Simulation summary

When wurtzite-stannite CdCu<sub>2</sub>S<sub>4</sub>Si is calculated with HLE16, the computed band gap is 2.35 eV. In the lab, it shows an optical gap of 2.52 eV (at an unstated temperature, by diffuse reflectance spectroscopy). We ran DD-r2SCANH on Cu<sub>3</sub>NaSe<sub>2</sub> in P-3m1 and found that its computed band gap is 1.82 eV. We ran HSE06 on Au<sub>2</sub>BaGa in R-3m and found that its computed band gap is 0.00 eV. When ordered W<sub>0.5</sub>Mo<sub>0.5</sub>S<sub>1.75</sub>Se<sub>0.25</sub> in P3m1 is calculated with r2SCAN+D3(BJ), the computed band gap is 0.76 eV. When Al<sub>2</sub>Ir<sub>3</sub>Mn<sub>3</sub>Ta<sub>3</sub>Tl in Imm2 is calculated with r2SCAN, the computed band gap is 0.41 eV. We ran HSE06 on auric oxide (Au<sub>2</sub>O<sub>3</sub>) in Fdd2 and found that its computed band gap is 2.47 eV. When lithium hydride (LiH) in R3m is calculated with M06-2X, the computed band gap is 6.58 eV. We ran PBE0 on Sr2SeH2 in I4/mmm and found that its computed band gap is 3.82 eV. We ran LDA on MgZr2N in R-3m and found that its computed band gap is 0.00 eV. We ran HSEsol on AgCuLaSc in F-43m and found that its computed band gap is 0.00 eV. When Mg<sub>4</sub>O<sub>6</sub>SnZn in P-3m1 is calculated with r2SCAN, the computed band gap is 0.48 eV. We ran rVV10 on S<sub>3</sub>Se<sub>3</sub>Sn<sub>2</sub>Zr in P3m1 (at 2 GPa) and found that its computed band gap is 0.38 eV. We ran MS-PBEl on CaNbO3 in R3c and found that its computed band gap is 0.00 eV. When InLaPdPt in R3m is calculated with PBEsol, the computed band gap is 0.00 eV. We ran r2SCAN-L on MgScPtAu in F-43m (on the lattice of MgScPtCu) and found that its computed band gap is 0.00 eV. When cupric phosphide (Cu<sub>3</sub>P<sub>2</sub>) in P-4m2 is calculated with r2SCAN+SOC, the computed band gap is 0.00 eV. When AgMoPt in I4mm is calculated with HSE06, the computed band gap is 0.00 eV. We ran r2SCAN+D3(BJ)-ATM on Mg<sub>2</sub>SSe<sub>4</sub>TeZn<sub>4</sub> in P1 and found that its computed band gap is 2.31 eV. When Cu<sub>2</sub>PS<sub>8</sub>Sb in C2 is calculated with HISS, the computed band gap is 1.94 eV. When AlCdSbSe in R3m is calculated with r2SCAN, the computed band gap is 0.88 eV. We ran HSE06 on O<sub>6</sub>PbSc<sub>2</sub>Sn in R3 (+3% biaxial strain in the (0001) plane) and found that its computed band gap is 3.37 eV. When Pb<sub>3</sub>S<sub>5</sub>SeSn<sub>3</sub> in Cm (-0.75% biaxial strain in the (100) plane) is calculated with HSE06, the computed band gap is 0.91 eV. We ran PBEsol on scandium dioxide (ScO<sub>2</sub>) in C2/m (-1.5% uniaxial strain along [100]) and found that its computed band gap is 3.41 eV. When AuSiAs in R3m is calculated with r2SCAN0, the computed band gap is 2.13 eV.